DFT results

CuCmOTe [No. 129]
functional: r2SCAN meta-GGA
mean atoms-in-molecules (AIM) charge on Cu: 0.23 e
average Bader charge of Cm: 1.97 e
mean atoms-in-molecules (AIM) charge on O: -1.34 e
mean atoms-in-molecules (AIM) charge on Te: -0.87 e

BaMo6S3Te3 [No. 174]
functional: r2SCAN+rVV10
real part of the dielectric constant at a wavelength of 633 nm: 20
imaginary dielectric function ε2(633 nm): 7.2

La7NiPt4 [No. 8]
functional: r2SCAN meta-GGA
remark: metallic, and in good metals electrons carry most of the heat
Pugh's ductility index (B/G): 3.92
speed of sound (longitudinal): 2.93 km/s
speed of sound (transverse waves): 1.28 km/s
average acoustic velocity: 1.44 km/s
Debye temp.: 140 K
amorphous limit of the lattice thermal conductivity: 0.32 W/m·K

Ho3NSe3 [No. 15]
functional: r2SCAN meta-GGA
E_form: -2.16 eV/atom

AgCu3Mg4 [No. 123]
functional: r2SCAN meta-GGA
computed band gap: 0.00 eV

α-N4Si3
functional: HSE06 hybrid DFT
computed lowest direct bandgap: 6.20 eV
computed energy gap including spin-orbit interaction: 6.14 eV
lab value: optical gap 5.6 eV (powder, diffuse reflectance edge)

AgHgSI [Pmma]
functional: r2SCAN+rVV10
density-of-states mass of conduction electrons: 0.30 m_e
effective density of states at the conduction band edge at 300 K: 4.2e+18 per cm³
energy separation to the next conduction band: 0.64 eV
hole effective mass mp*: 1.5 m_e
m*_DOS,h: 4.4 m_e
Nv at 300 K: 2.3e+20 per cm³

RuTa5 [No. 12]
functional: r2SCAN meta-GGA
V/N: 17.1 Å³/atom

Ba3Ga3Ge2 [No. 63]
functional: r2SCAN meta-GGA
ratio of absorption cross-section to particle volume for a small sphere suspended in water at wavelengths of 400 to 700 nm: 15 μm²/μm³
ratio of absorption cross-section to particle volume for a small sphere suspended in water at wavelengths of 700 to 1350 nm: 5.5 μm²/μm³

C15H8F5NO3 [No. 4]
functional: r2SCAN+rVV10
CBM effective mass: 9.80 m_e

Br8CsPuZn2 [No. 148]
functional: r2SCAN+U
principal component of the electric field gradient at the cesium site: 3.73 ×10²¹ V/m²
EFG asymmetry parameter η at the Cs site: 0.05
magnitude of the Cs quadrupole coupling constant: 0.309 MHz
highest Cs NQR frequency: 0.066 MHz
principal component of the electric field gradient at the zinc site: -4.26 ×10²¹ V/m²
EFG asymmetry parameter η at the Zn site: 0.03

As4Nb5 [No. 87]
functional: r2SCAN meta-GGA
bulk modulus B0: 116 GPa